[MACE-MPA-0 (machine-learned potential)] boron phosphide (P6₃/mmc) (remark: doubtful: it includes the strain energy of another functional's geometry): formation enthalpy = -0.03 eV/atom; vs measured: BP (F-43m): formation enthalpy = -115 kJ/mol (give or take 0.024, from β-rhombohedral boron and white phosphorus, at 298 K, by fluorine combustion calorimetry)
[vdW-DF-cx] Zr2S2SeTe (P3m1) (remark: doubtful: it includes the strain energy of another functional's geometry): formation enthalpy = -1.47 eV/atom
[optB88-vdW] BiGaSeTe₂ (R3m): formation enthalpy = -0.24 eV/atom
[PET-OMat-S (machine-learned potential)] PbHgSSe (P4/mmm): formation enthalpy = -0.22 eV/atom
[PBE] HfWO₅ (Pm) (remark: doubtful: it includes the strain energy of another functional's geometry): formation enthalpy = -2.62 eV/atom
[PBEsol] ordered In₀.₂₅Ga₀.₅Al₀.₂₅P (R3m): formation enthalpy = -0.38 eV/atom
[PET-OMat-S (machine-learned potential)] Pt₅CoAl₆ (Cmmm): formation enthalpy = -0.88 eV/atom
[MACE-MPA-0 (machine-learned potential)] In3As2Sb (Cm), Cm order with 50% unlike pairs: formation enthalpy = -0.19 eV/atom
[WC] K₂CoPtF₆ (P4/mmm): formation enthalpy = -1.91 eV/atom
[r2SCAN] LiAlIr₄O₈ (F4̄3m) (remark: doubtful: it includes the strain energy of another functional's geometry): formation enthalpy = -1.14 eV/atom
[r2SCAN] ordered Mg₀.₇₅Hg₀.₂₅ (P6₃/mmc) (remark: doubtful: it includes the strain energy of another functional's geometry): formation enthalpy = -0.16 eV/atom; vs measured: Mg3Hg (phase not stated): formation enthalpy = -84.5 kJ/mol, or -0.219 eV/atom (298 K, Knudsen effusion mass spectrometry)
[r2SCAN] HfSnSe₄ (Imma): formation enthalpy = -0.94 eV/atom
[PBE] Al3GaS6 (R3): formation enthalpy = -0.90 eV/atom
[PBE+U] LiCuV₂O₄ (Imma): formation enthalpy = -1.99 eV/atom
[revPBE] ZrGeN2 (R-3m): formation enthalpy = -0.62 eV/atom
[MACE-MPA-0 (machine-learned potential)] SrZnAsI (Pmm2) (remark: doubtful: it relaxed to a cell whose proportions differ from the given one's by over 8%): formation enthalpy = -0.77 eV/atom
[PET-OMat-S (machine-learned potential)] Ni₄BC (I422): formation enthalpy = 0.10 eV/atom
[PBE+U] InMnNb₂O₈ (C2/c): formation enthalpy = -2.61 eV/atom
[LDA] CoSb₆Te₂ (P6̄2m): formation enthalpy = 0.13 eV/atom
[MACE-MPA-0+D3(BJ) (machine-learned potential)] ordered Na₀.₅Li₀.₅S (P3̄m1): formation enthalpy = -0.98 eV/atom
[PBE+D2] β-H₂NiO₂ (remark: doubtful: it includes the strain energy of another functional's geometry): formation enthalpy = -0.86 eV/atom; vs measured: formation enthalpy = -530 kJ/mol
[MS2] ordered AlP₀.₈₇₅As₀.₁₂₅ (Cm) (remark: doubtful: it includes the strain energy of another functional's geometry): formation enthalpy = -0.75 eV/atom
[PET-OMat-S (machine-learned potential)] ZnSiN2 (R3m): formation enthalpy = -0.53 eV/atom
[PET-OMat-S (machine-learned potential)] LiCaAlP2 (Pmmm): formation enthalpy = -0.31 eV/atom